{"formula": "delafossite copper indium oxide", "sg": "R-3m", "xc": "HSE", "remark": "without LO-TO splitting", "highest Γ-point phonon frequency [1/cm]": 675, "observed": "highest zone-centre phonon = 678 cm⁻¹ (3-layer polytype, powder, Raman)"}
{"formula": "ZrSn7O16", "sg": "Immm", "xc": "HSE", "calculated electronic band gap Eg with SOC included [eV]": 3.36, "density [g/cm³]": 6.72, "signed distance to the hull of all other phases (positive above) [meV atom⁻¹]": 17}
{"formula": "ferrous chromite", "sg": "I4_1/amd", "xc": "r2SCAN+U", "maximum magnetic moment on an individual atom [μB]": 3.32, "μ0M [T]": 0.31, "lowest energy among non-FM spin configurations, referenced to FM [meV per magnetic atom]": -38, "observed": "FeCr2O4 (spinel, Fd-3m): saturation moment per atom = 0.12 μB (4.2 K, at 10 kOe)"}
{"formula": "Y2Ni2Al", "sg": "Immm", "case": "(112) surface, no spin", "xc": "r²SCAN", "surface energy σ [J m⁻²]": 1.33}